{"formula": "ScInAl2N4", "sg": "R-3m, #166", "case": "at a pressure of 10 GPa", "xc": "DFT-PBEsol", "frequency of the lowest Γ-point optical mode (negative values denote imaginary frequencies) [1/cm]": 126.1, "300 K lattice thermal conductivity (LTC) transverse to the c axis [W m⁻¹ K⁻¹]": 20.91}
{"formula": "In2H2IBr3", "sg": "P3m1, #156", "xc": "DFT (LDA)", "near-Fermi-level density of states (DOS, window half-width ≈ 0.2 eV) [states/eV per atom]": 0.213}
{"formula": "InGaAl4P2Bi4", "sg": "Cm, #8", "xc": "DFT-PBEsol", "cell volume per atom [Å3/atom]": 28.4}
{"formula": "GaAs", "sg": "P63/mmc", "xc": "vdW-DF3-opt1", "cell volume per atom [Å3/atom]": 19.0, "experiment": "GaAs (F-43m): volume 22.59 Å³/atom (diffraction)"}
{"formula": "Pd6Au2CdAg3", "sg": "I4mm, #107", "xc": "r²SCAN+rVV10", "near-Fermi-level density of states (DOS, window half-width ≈ 0.4 eV) [states/eV per atom]": 0.490}
{"formula": "PtTe", "sg": "R-3m", "xc": "r²SCAN+D3(BJ)", "cell parameter a [angstrom]": 3.956, "unit-cell parameter c [angstrom]": 20.21, "theoretical density [g/cm^3]": 11.73, "⟨dNN⟩ [angstrom]": 2.598, "shortest Pt nearest-neighbour distance [angstrom]": 2.598, "longest Pt bond length in the first coordination shell [angstrom]": 2.725, "experiment": "a = 3.961, c = 19.815 Å (ZrCl-type rhombohedral, 200 K, hexagonal setting, single crystal x-ray diffraction)"}
{"formula": "VW2", "sg": "I4/mmm, #139", "xc": "HISS", "frequency of the lowest Γ-point optical mode (negative values denote imaginary frequencies) [1/cm]": 161.7}
{"formula": "AgCuZn2", "sg": "Pmmn", "xc": "DFT (r2SCAN)", "cell volume per atom [Å3/atom]": 14.1}
{"formula": "SrNiCu2", "sg": "R3m, #160", "xc": "PET-OMat-S (machine-learned potential)", "remark": "without LO-TO splitting", "ω_max(Γ) [1/cm]": 247}
{"formula": "K2O", "sg": "Pnma, #62", "xc": "PET-MAD-S 1.6 (machine-learned potential)", "cell volume per atom [Å3/atom]": 20.0, "experiment": "K2O (Fm-3m): volume 22.22 Å³/atom (diffraction)"}
{"formula": "Pb4SiGe3", "sg": "P3m1, #156", "case": "(10-10)-plane biaxial strain: -1.5%", "xc": "DFT (r2SCAN)", "unit-cell parameter c [angstrom]": 14.43, "theoretical density [g/cm^3]": 7.264, "⟨dNN⟩ [angstrom]": 2.635, "shortest Ge nearest-neighbour distance [angstrom]": 2.408, "longest Ge bond length in the first coordination shell [angstrom]": 2.738, "strain perpendicular to the (10-10) plane [%]": 0.998}
{"formula": "Rb3CdH5", "sg": "I4/mcm, #140", "case": "+2.4% biaxial strain parallel to (001), zero out-of-plane strain", "xc": "DFT (r2SCAN)", "frequency of the lowest Γ-point optical mode (negative values denote imaginary frequencies) [1/cm]": 28.49, "average high-frequency dielectric constant": 2.847, "mean long-wavelength refractive index": 1.687, "linear birefringence (e-ray index minus o-ray index)": 0.022}
{"formula": "AlB7N8", "sg": "P3m1, #156", "xc": "GFN1-xTB (tight binding)", "cell volume per atom [Å3/atom]": 6.5}
{"formula": "Ga2AlN2P", "sg": "Imm2, #44", "xc": "WC", "bulk modulus B0 [GPa]": 136}
{"formula": "TiS", "sg": "P-6m2, #187", "xc": "DFT (r2SCAN)", "cell parameter a [angstrom]": 3.266, "unit-cell parameter c [angstrom]": 3.211, "theoretical density [g/cm^3]": 4.474, "⟨dNN⟩ [angstrom]": 2.477, "experiment": "a = 3.287, c = 3.21 Å (powder); TiS (P63/mmc): density 4.46 g/cm³"}
{"formula": "Ti2NbAu", "sg": "Fm-3m, #225", "xc": "optB86b-vdW", "cell volume per atom [Å3/atom]": 16.5}